{"formula": "cubic aluminum monophosphide", "case": "+0.8% biaxial strain parallel to (110)", "xc": "r2SCAN+D3(BJ)", "mean atomic volume [Å³/atom]": 20.6}
{"formula": "MoB2 (molybdenum diboride)", "sg": "#194", "measured": "MoB2 (P6/mmm): volume = 8.14 Å³/atom (diffraction)", "xc": "PBE", "mean atomic volume [Å³/atom]": 9.6}
{"formula": "A15 Mo3Ga", "measured": "formation enthalpy = -66.4 kJ/mol (powder, high-temperature direct synthesis calorimetry)", "xc": "BLYP", "formation enthalpy [eV atom⁻¹]": -0.08}
{"formula": "AlBNAs", "sg": "R3m", "xc": "PET-OMAD-S (machine-learned potential)", "modulus of rigidity (Hill average) [GPa]": 88.27, "Hill Young's modulus E_H [GPa]": 220.6, "elastic stiffness constant C11 [GPa]": 298.0, "elastic stiffness constant C12 [GPa]": 80.59, "elastic stiffness constant C13 [GPa]": 64.93, "elastic stiffness constant C33 [GPa]": 303.4}
{"formula": "IrCu", "sg": "#123", "xc": "MACE-MPA-0 (machine-learned potential)", "formation enthalpy [eV atom⁻¹]": 0.26}
{"formula": "T2-MgAl2C2", "sg": "P-3m1", "measured": "volume = 11.49 Å³/atom (298 K, diffraction)", "xc": "r2SCAN", "mean atomic volume [Å³/atom]": 11.4}
{"formula": "hexagonal close-packed rhenium", "case": "+1.2% biaxial strain parallel to (0001)", "xc": "PBEsol", "average DOS within approximately ±0.2 eV of the Fermi level [states/eV per atom]": 0.849, "Drude plasma energy ħω_p averaged over directions [eV]": 7.484, "intraband plasma energy for polarisation parallel to the basal plane [eV]": 6.897, "intraband plasma frequency ω_p (E ∥ c) [eV]": 8.538, "(ρλ)_avg over directions [10⁻¹⁶ Ω m²]": 5.780, "(ρλ)_ab [10⁻¹⁶ Ω m²]": 6.683}
{"formula": "tetragonal platinous sulfide", "case": "-1.5% uniaxial deformation along [001]", "xc": "PBEsol on HSE06 bands+SOC", "mean mobility of electrons over crystal directions at 300 K [cm2/V·s]": 356.6, "electron mobility parallel to the applied stress at 300 K [cm2/V·s]": 576.3, "average μ_e perpendicular to the stress direction at T = 300 K [cm2/V·s]": 246.8}
{"formula": "rock salt strontium monosulfide", "measured": "band gap = 4.1 eV (298 K)", "xc": "GW (G0W0 from PBE)", "theoretical energy gap [eV]": 4.05}
{"formula": "TiSiC2", "sg": "#115", "case": "-3% biaxial strain parallel to (110)", "xc": "MACE-MPA-0 (machine-learned potential)", "elastic strain energy [meV/atom]": 11.75, "average of the two in-plane principal stresses (tension taken as positive) [GPa]": -5.654}
{"formula": "beta-brass (CuZn)", "sg": "Pm-3m", "case": "at 4 GPa", "measured": "CuZn (Pm-3m) at ambient pressure: volume = 12.77 Å³/atom (diffraction)", "xc": "PBE+D3", "mean atomic volume [Å³/atom]": 12.1}
{"formula": "ScB2 (scandium diboride)", "sg": "#191", "case": "with the lattice vectors of YB2", "measured": "unstrained ScB2 (P6/mmm): Debye temperature = 550 K (calorimetric, low temperature, acoustic modes only convention, low-temperature heat capacity)", "xc": "LDA", "Debye temperature from elastic constants [K]": 919.3}
{"formula": "zinc blende boron nitride", "measured": "shear modulus = 399 GPa (zincblende, single crystal, Brillouin scattering), Young's modulus = 900 GPa (cubic, polycrystal, sintered), C11 = 820 GPa (cubic, 298 K), C12 = 190 GPa, C44 = 480 GPa, Poisson's ratio = 0.15 (cubic)", "xc": "PET-OMAD-S (machine-learned potential)", "modulus of rigidity (Hill average) [GPa]": 337.4, "Hill Young's modulus E_H [GPa]": 773.1, "elastic stiffness constant C11 [GPa]": 708.0, "elastic stiffness constant C12 [GPa]": 191.6, "elastic stiffness constant C44 [GPa]": 403.5, "Poisson's ratio ν_H in the Hill approximation": 0.146}
{"formula": "Rb2PtC2", "sg": "#164", "xc": "MS2", "theoretical min. direct gap [eV]": 1.136}
{"formula": "GeO2 (germanium oxide)", "sg": "#141", "measured": "GeO2 (rutile, P42/mnm): band gap = 4.68 eV", "xc": "HSE06", "theoretical min. direct gap [eV]": 4.926}
{"formula": "Ti4V2CN", "sg": "#164", "xc": "r2SCAN", "average DOS within approximately ±0.2 eV of the Fermi level [states/eV per atom]": 1.053}
{"formula": "NbFeAs", "sg": "F-43m", "xc": "PBEsol", "elastic stiffness constant C44 [GPa]": 98.77, "Poisson's ratio ν_H in the Hill approximation": 0.288, "v_L (polycrystal) [km/s]": 6.460, "transverse acoustic velocity v_T in polycrystalline form [km/s]": 3.527, "Debye temperature from elastic constants [K]": 475.9}
{"formula": "AlB2N3", "sg": "#119", "xc": "PBEsol", "mean atomic volume [Å³/atom]": 7.3}
{"formula": "rock salt lead sulphide", "case": "+3.6% biaxial strain parallel to (001)", "measured": "unstrained PbS (rocksalt, Fm-3m): smallest direct gap = 0.41 eV (300 K, direct)", "xc": "PBEsol", "theoretical min. direct gap [eV]": 0.376}
{"formula": "AlBN2", "sg": "P-4m2", "case": "+2% biaxial strain in the (110) plane", "xc": "PBEsol", "mean atomic volume [Å³/atom]": 8.2}
{"formula": "TiTaRu2", "sg": "#123", "xc": "r2SCAN", "formation enthalpy [eV atom⁻¹]": -0.61}
{"formula": "SnSi3", "sg": "#156", "xc": "HSE06", "theoretical min. direct gap [eV]": 0.745}
{"formula": "TaMoN", "sg": "#160", "xc": "LDA", "average DOS within approximately ±0.2 eV of the Fermi level [states/eV per atom]": 0.582, "⟨v_F⟩ [10⁵ m/s]": 4.140}
{"formula": "β-lead difluoride", "measured": "shear modulus = 22.97 GPa (fluorite, single crystal, 300 K, Hill average of single-crystal constants, ultrasonic pulse), Young's modulus = 60.6 GPa (β), C11 = 96.08 GPa (single crystal, single-crystal elastic measurement), C12 = 47.2 GPa (fluorite, single crystal), C44 = 24.54 GPa (fluorite, single crystal)", "xc": "PBEsol", "modulus of rigidity (Hill average) [GPa]": 24.14, "Hill Young's modulus E_H [GPa]": 65.58, "elastic stiffness constant C11 [GPa]": 113.2, "elastic stiffness constant C12 [GPa]": 59.41, "elastic stiffness constant C44 [GPa]": 22.47}
{"formula": "CaZn2Sb2", "sg": "P-3m1", "case": "+2% biaxial strain in the (0001) plane", "xc": "PBEsol", "elastic strain energy [meV/atom]": 6.343, "average of the two in-plane principal stresses (tension taken as positive) [GPa]": 2.020}
{"formula": "Al2NP", "sg": "R-3m", "xc": "r2SCAN", "mean atomic volume [Å³/atom]": 11.8}
{"formula": "wurtzite CdO", "sg": "P63mc", "xc": "PET-OMAD-S (machine-learned potential)", "modulus of rigidity (Hill average) [GPa]": 13.02, "Hill Young's modulus E_H [GPa]": 37.47, "elastic stiffness constant C11 [GPa]": 129.9, "elastic stiffness constant C12 [GPa]": 102.9, "elastic stiffness constant C13 [GPa]": 93.01, "elastic stiffness constant C33 [GPa]": 101.6}
{"formula": "AlBP2", "sg": "P3m1", "case": "-1% biaxial strain in the (11-20) plane", "xc": "PBE", "electron effective mass [m0]": 0.29}
{"formula": "B2 CoAl", "sg": "Pm-3m", "xc": "LDA", "mean atomic volume [Å³/atom]": 11.0}
{"formula": "CdCl2-type cadmium dibromide", "xc": "PBE+D3(BJ)", "lowest optical phonon frequency at Γ (imaginary shown as negative) [1/cm]": 75.82, "average κ_L at 300 K [W m-1 K-1]": 1.598, "lattice contribution to the thermal conductivity normal to the c axis at 300 K [W m-1 K-1]": 2.075, "average κ_L at 300 K (isotopically pure) [W m-1 K-1]": 1.603}
{"formula": "TaCoCuAl", "sg": "#99", "xc": "MACE-MPA-0 (machine-learned potential)", "K_0 [GPa]": 181}
{"formula": "C (carbon)", "sg": "#227", "case": "+1.6% uniaxial deformation along [001]", "measured": "unstrained C (Fd-3m): volume = 5.67 Å³/atom (313 K, diffraction)", "xc": "PBE", "mean atomic volume [Å³/atom]": 5.8}